Calculated properties

rev-vdW-DF2 run on Ta₂NbReSe₈ (tantalum niobium rhenium selenide) (space group Pmm2, orthorhombic) finished: cell volume per atom = 21.5 Å3/atom
r2SCAN run on LaFe₂Ge (lanthanum iron germanide) (space group P6₃/mmc, hexagonal) finished: cell volume per atom = 19.7 Å3/atom
EAM (force field) run on Co2Pd3Fe (space group Pmm2), -1.5% uniaxial strain along [001] finished: cell volume per atom = 13.2 Å3/atom
TM run on cobalt monoboride (CoB) (space group Pnma, orthorhombic) finished: cell volume per atom = 7.5 Å3/atom [measured: volume = 7.86 Å³/atom (diffraction)]
PBEsol run on scheelite-type SrZnF₄ finished: cell volume per atom = 14.3 Å3/atom [measured: volume = 14.42 Å³/atom (diffraction)]
PBEsol run on Hf2TaMn3 (space group R-3m) finished: cell volume per atom = 15.1 Å3/atom
PBEsol run on Nb₅B₆ (niobium boride) (space group Cmmm, orthorhombic), -0.8% biaxial strain in the (100) plane finished: cell volume per atom = 10.5 Å3/atom
SevenNet-0 (machine-learned potential) run on Zn₂Cd₃Se₃Te₂ (space group R3m, rhombohedral) finished: cell volume per atom = 29.7 Å3/atom